Computed values

With PBE+D3(BJ), we obtain for Sn3S2Se4 in C2/m (remark: doubtful) a hole effective mass (harmonic mean over directions) of 0.689 m_0.
With PBEsol+D3, we obtain for CSiO4 in I4_1md a hole effective mass (harmonic mean over directions) of 1.905 m_0.
With r²SCAN, we obtain for demicheleite-(Cl) (BiSCl) (+0.5% biaxial strain in the (001) plane) a hole effective mass (harmonic mean over directions) of 0.761 m_0.
Experiment gives unstrained SiC (4H, P63mc) a hole mass of 1 m_e (density-of-states). With GGA-PBEsol, we obtain for 4H-SiC in P6_3mc (+1% uniaxial strain along [0001]) a hole effective mass (harmonic mean over directions) of 0.694 m_0.
In the lab, unstrained NiWO4 (P2/c) shows an ordered moment of 2.25 μB (single crystal, for Ni, single-crystal neutron diffraction). With GGA-PBE, we obtain for monoclinic NiWO4 (+2.4% uniaxial strain along [100]) a hole effective mass (harmonic mean over directions) of 2.545 m_0, a maximum spin magnetic moment on a single atom of 1.561 μ_B, a strain energy per atom of 2.659 meV per atom and a uniaxial tensile stress (negative in compression) of 3.492 GPa.
With GGA-PBE, we obtain for γ-LiAlO2 (-0.8% biaxial strain in the (001) plane) a hole effective mass (harmonic mean over directions) of 2.442 m_0, a strain energy per atom of 0.543 meV per atom and a mean biaxial stress (tension positive) of -1.006 GPa.
With GGA-PBEsol, we obtain for HfSn3O8 in C2/m (+2.4% biaxial strain in the (001) plane) a hole effective mass (harmonic mean over directions) of 1.615 m_0, a strain energy per atom of 10.97 meV per atom and a mean biaxial stress (tension positive) of 6.051 GPa.
With BLYP, we obtain for KSrHfBiO6 in F-43m (+1.5% biaxial strain in the (111) plane) (remark: doubtful) a hole effective mass (harmonic mean over directions) of 1.481 m_0.
With LDA, we obtain for Al2InGaO6 in P-3m1 (+2.25% uniaxial strain along [0001]) a hole effective mass (harmonic mean over directions) of 1.711 m_0, a strain energy per atom of 4.446 meV per atom and a uniaxial tensile stress (negative in compression) of 6.636 GPa.
Calculations on Sc2In3AlN6 in Fmmm (+1.5% shear strain between [010] and [001]) with GGA-PBE (remark: doubtful: the k-points may have missed a band edge, or a crossing of bands) yield a hole effective mass (harmonic mean over directions) of 0.604 m_0.
With GGA-PBEsol, we obtain for Zn2SiGeN4 in Pc (+2% biaxial strain in the (001) plane, other dimensions held) a hole effective mass (harmonic mean over directions) of 1.090 m_0 and a mean biaxial stress (tension positive) of 8.637 GPa.
With GGA-PBE, we obtain for Zr3TiSe8 in Pmm2 (remark: doubtful: the gap is so narrow that the bands may be inverted) a hole effective mass (harmonic mean over directions) of 0.229 m_0.
With GGA-PBEsol, we obtain for AlInGa2S6 in R3 a hole effective mass (harmonic mean over directions) of 0.607 m_0.
With GGA-PBEsol, we obtain for GeSi2O6 in C2 (+2.4% biaxial strain in the (001) plane) (remark: doubtful) a hole effective mass (harmonic mean over directions) of 3.323 m_0.
With LDA, we obtain for ScAlO3 in R3 (-1% biaxial strain in the (0001) plane) (remark: doubtful) a hole effective mass (harmonic mean over directions) of 3.247 m_0.
With PBEsol+D3, we obtain for SnGe2SiO8 in C2/m a hole effective mass (harmonic mean over directions) of 1.356 m_0.
With GGA-PBEsol, we obtain for BaSrTi2O6 in P4/mmm (-1% biaxial strain in the (110) plane) a hole effective mass (harmonic mean over directions) of 1.189 m_0, a strain energy per atom of 3.233 meV per atom and a mean biaxial stress (tension positive) of -3.975 GPa.
Calculations on Ge4S3Se5 in C2 (+1% biaxial strain in the (001) plane) with r²SCAN yield a hole effective mass (harmonic mean over directions) of 1.690 m_0.
Calculations on Li3SrAlTe4 in P-43m (+1% biaxial strain in the (001) plane) with LDA yield a hole effective mass (harmonic mean over directions) of 0.700 m_0, a strain energy per atom of 0.921 meV per atom and a mean biaxial stress (tension positive) of 0.483 GPa.
Experimentally, unstrained InP (F-43m) has a hole mass of 0.56 m_e (300 K). With WC, we obtain for zinc-blende InP in F-43m (-2% uniaxial strain along [111]) a hole effective mass (harmonic mean over directions) of 0.114 m_0.
With GGA-PBE, we obtain for YGaAl4N6 in P3m1 a hole effective mass (harmonic mean over directions) of 0.907 m_0.
Calculations on GaAl2Sb3 in I-4m2 (-0.5% uniaxial strain along [001]) with r²SCAN yield a hole effective mass (harmonic mean over directions) of 0.155 m_0.
Calculations on HfZrTi2O8 in P422 (-4.5% uniaxial strain along [110]) with r²SCAN (remark: doubtful) yield a hole effective mass (harmonic mean over directions) of 3.588 m_0.
With GGA-PBEsol, we obtain for Cu4In3ScO8 in C2/m (remark: doubtful) a hole effective mass (harmonic mean over directions) of 3.468 m_0.